Simulation summary

Crystal, Space group, System, Method, Result, measured
Hg2CoF6, Pnnm, -, PBE+U, length of lattice vector a 5.161 Å; lattice parameter b 5.173 Å; unit-cell edge length c 10.53 Å, -
Pd2AuIn, Fm-3m, -, DFT-LDA, length of lattice vector a 6.341 Å; ρ 13.67 g/cm^3; mean nearest-neighbour (NN) spacing 2.746 Å, -
La2YLuO6, P3m1, -, DFT (PBEsol), length of lattice vector a 3.755 Å; unit-cell edge length c 11.76 Å; ρ 7.373 g/cm^3; mean nearest-neighbour (NN) spacing 2.281 Å; min. Lu–1NN distance 2.118 Å; distance from Lu to its farthest first-shell neighbor 2.200 Å, -
Ca6SiGeO2, Imm2, -, DFT (PBE), length of lattice vector a 6.687 Å; lattice parameter b 9.460 Å; unit-cell edge length c 6.718 Å; ρ 2.916 g/cm^3; mean nearest-neighbour (NN) spacing 2.518 Å; min. Ge–1NN distance 3.073 Å, -
PdPtAu2, P-6m2, -, DFT-LDA, length of lattice vector a 2.770 Å; unit-cell edge length c 9.390 Å; ρ 18.51 g/cm^3; mean nearest-neighbour (NN) spacing 2.770 Å, -
AgCo7O8, R-3m, +1.5% uniaxial strain along [0001], DFT (PBE), length of lattice vector a 5.844 Å; unit-cell edge length c 15.85 Å; ρ 6.892 g/cm^3; mean nearest-neighbour (NN) spacing 2.024 Å; min. Ag–1NN distance 2.378 Å; distance from Ag to its farthest first-shell neighbor 2.378 Å, -
TiTaGe4, F222, +1% (100) biaxial strain, DFT (PBE), length of lattice vector a 5.034 Å; lattice parameter b 8.786 Å; unit-cell edge length c 8.965 Å; ρ 8.700 g/cm^3; mean nearest-neighbour (NN) spacing 2.664 Å; min. Ta–1NN distance 2.688 Å, -
MgGeN2, R-3m, +1% (0001) biaxial strain, DFT (PBEsol), length of lattice vector a 2.994 Å; unit-cell edge length c 14.88 Å; ρ 5.387 g/cm^3; mean nearest-neighbour (NN) spacing 2.091 Å; min. N–1NN distance 2.052 Å; distance from N to its farthest first-shell neighbor 2.208 Å, "unstrained MgGeN2 (Pna21): density 4.41 g/cm³ (X-ray density, X-ray powder diffraction)"
VMoS2Se2, P-6m2, -, PBE+D3(BJ), length of lattice vector a 3.207 Å; unit-cell edge length c 12.26 Å; ρ 5.613 g/cm^3; mean nearest-neighbour (NN) spacing 2.436 Å; min. Se–1NN distance 2.461 Å; distance from Se to its farthest first-shell neighbor 2.461 Å, -
LiZnPS4, I-4, external pressure of 0.5 GPa, DFT (PBE), length of lattice vector a 5.780 Å; unit-cell edge length c 9.057 Å; ρ 2.541 g/cm^3; mean nearest-neighbour (NN) spacing 2.159 Å, "LiZnPS4 (I-4) at ambient pressure: a = 5.738, c = 8.914 Å (diffraction)"
In2Ga8As5Sb5, Cm, -2% (001) biaxial strain, DFT (PBEsol), length of lattice vector a 33.89 Å; lattice parameter b 4.148 Å; unit-cell edge length c 7.421 Å; ρ 5.647 g/cm^3; mean nearest-neighbour (NN) spacing 2.502 Å; min. As–1NN distance 2.404 Å, -
PbZnSiSe4, I-4, -, r2SCAN meta-GGA, length of lattice vector a 5.482 Å; unit-cell edge length c 13.53 Å; ρ 5.035 g/cm^3; mean nearest-neighbour (NN) spacing 2.414 Å, -
Zr2HfTaGe4, Pmmm, -, DFT (PBE), length of lattice vector a 3.896 Å; lattice parameter b 4.974 Å; unit-cell edge length c 7.682 Å; ρ 9.286 g/cm^3; mean nearest-neighbour (NN) spacing 2.726 Å; min. Zr–1NN distance 2.727 Å, -
distorted inverse spinel LiCuVO4, -, -1.5% (010) biaxial strain, DFT (PBEsol), length of lattice vector a 5.553 Å; lattice parameter b 5.800 Å; unit-cell edge length c 8.579 Å; ρ 4.458 g/cm^3; mean nearest-neighbour (NN) spacing 1.804 Å; min. O–1NN distance 1.672 Å, "LiCuVO4 (Imma): a = 5.645, b = 5.8, c = 8.747 Å (X-ray diffraction, on the paper's own axes)"
SnPbSSe, Pm, uniaxial strain ε = -1.5% along [010], rev-vdW-DF2, length of lattice vector a 4.412 Å; lattice parameter b 4.136 Å; unit-cell edge length c 11.73 Å; ρ 6.776 g/cm^3; mean nearest-neighbour (NN) spacing 2.735 Å; min. Sn–1NN distance 2.592 Å, -
Hf3SnO8, P-4m2, at 12 GPa, DFT (PBE), length of lattice vector a 3.538 Å; unit-cell edge length c 10.30 Å; ρ 10.07 g/cm^3; mean nearest-neighbour (NN) spacing 2.045 Å; avg. NN distance at the Sn site (4 neighbors) 2.053 Å, -
Ba2HfZrO6, P4/mmm, -, DFT (PBEsol), length of lattice vector a 4.164 Å; unit-cell edge length c 8.330 Å; ρ 7.363 g/cm^3; mean nearest-neighbour (NN) spacing 2.249 Å, -
IrS2, Pa-3, -, DFT (PBEsol), length of lattice vector a 5.672 Å; ρ 9.331 g/cm^3; mean nearest-neighbour (NN) spacing 2.340 Å, IrS2 (Pnma): density 8.43 g/cm³ (300 K)
SnGeSi2O8, C2, +1.2% (001) biaxial strain, DFT (PBEsol), length of lattice vector a 7.222 Å; lattice parameter b 7.207 Å; unit-cell edge length c 7.230 Å; ρ 3.314 g/cm^3; mean nearest-neighbour (NN) spacing 1.668 Å; min. Ge–1NN distance 1.742 Å, -
ordered HgS0.5Se0.5, P63mc, -, DFT (PBEsol), length of lattice vector a 4.255 Å; unit-cell edge length c 13.94 Å; ρ 7.784 g/cm^3; mean nearest-neighbour (NN) spacing 2.578 Å, -
Zn3HgSTe3, Pmm2, -, DFT (PBEsol), length of lattice vector a 4.266 Å; lattice parameter b 8.462 Å; unit-cell edge length c 6.005 Å; ρ 6.218 g/cm^3; mean nearest-neighbour (NN) spacing 2.500 Å, -
NbTi3Si2Ge2, Pmmm, at 5 GPa, DFT (PBEsol), length of lattice vector a 3.569 Å; lattice parameter b 4.394 Å; unit-cell edge length c 7.481 Å; ρ 6.198 g/cm^3; mean nearest-neighbour (NN) spacing 2.575 Å; min. Ti–1NN distance 2.551 Å, -
Mn2FePtNi12, Pmmm, +1% (010) biaxial strain, DFT (PBEsol), length of lattice vector a 3.551 Å; lattice parameter b 6.983 Å; unit-cell edge length c 7.153 Å; ρ 9.970 g/cm^3; mean nearest-neighbour (NN) spacing 2.471 Å; min. Fe–1NN distance 2.446 Å, -
W5Si3, I4/mcm, uniaxial strain ε = -1% along [001], DFT (PBEsol), length of lattice vector a 9.622 Å; unit-cell edge length c 4.889 Å; ρ 14.73 g/cm^3; mean nearest-neighbour (NN) spacing 2.506 Å; min. W–1NN distance 2.445 Å; distance from W to its farthest first-shell neighbor 3.219 Å, "unstrained W5Si3 (tetragonal, I4/mcm): a = 9.645 Å, density 14.86 g/cm³"
CdZn2O3, Imm2, +1.5% (001) biaxial strain, DFT (PBEsol), length of lattice vector a 3.351 Å; lattice parameter b 10.16 Å; unit-cell edge length c 4.613 Å; ρ 6.155 g/cm^3; mean nearest-neighbour (NN) spacing 2.005 Å; min. Zn–1NN distance 1.966 Å, -
Ga3Al2P5, Cm, -, DFT-LDA, length of lattice vector a 12.70 Å; lattice parameter b 3.830 Å; unit-cell edge length c 9.379 Å; ρ 3.496 g/cm^3; mean nearest-neighbour (NN) spacing 2.341 Å; lattice angle β of the conventional cell 119.5 degrees, -
Co4AgCu3, I4/mmm, uniaxial strain ε = +0.8% along [001], DFT (PBE), length of lattice vector a 3.542 Å; unit-cell edge length c 15.60 Å; ρ 9.065 g/cm^3; mean nearest-neighbour (NN) spacing 2.505 Å; min. Cu–1NN distance 2.505 Å; distance from Cu to its farthest first-shell neighbor 2.701 Å, -
Zn4SSeTe2, P3m1, -, DFT (PBEsol), length of lattice vector a 4.085 Å; unit-cell edge length c 13.40 Å; ρ 5.382 g/cm^3; mean nearest-neighbour (NN) spacing 2.463 Å, -
PbGa2O4, Ama2, -, DFT (PBEsol), length of lattice vector a 8.564 Å; lattice parameter b 9.368 Å; unit-cell edge length c 5.253 Å; ρ 6.472 g/cm^3; mean nearest-neighbour (NN) spacing 1.905 Å, "a = 8.575, b = 9.424, c = 5.22 Å (diffraction, on the paper's own axes)"
ordered CdSe0.5Te0.5, P-3m1, -, r2SCAN meta-GGA, length of lattice vector a 4.152 Å; unit-cell edge length c 20.53 Å; ρ 7.013 g/cm^3; mean nearest-neighbour (NN) spacing 2.924 Å; shortest interatomic distance involving Cd 2.866 Å, -
Ti4Al2CN, P-3m1, at 5 GPa, DFT (PBEsol), length of lattice vector a 2.977 Å; unit-cell edge length c 13.44 Å; ρ 4.370 g/cm^3; mean nearest-neighbour (NN) spacing 2.247 Å; min. Al–1NN distance 2.793 Å; distance from Al to its farthest first-shell neighbor 2.977 Å, "Ti2AlC0.5N0.5 (alloy, 211 MAX phase, P63/mmc) at ambient pressure: density 4.2 g/cm³"
CrNbO4, I-4m2, +1% (110) biaxial strain, r2SCAN meta-GGA, length of lattice vector a 3.899 Å; unit-cell edge length c 9.560 Å; ρ 4.775 g/cm^3; mean nearest-neighbour (NN) spacing 1.983 Å; min. O–1NN distance 1.978 Å; distance from O to its farthest first-shell neighbor 2.011 Å, -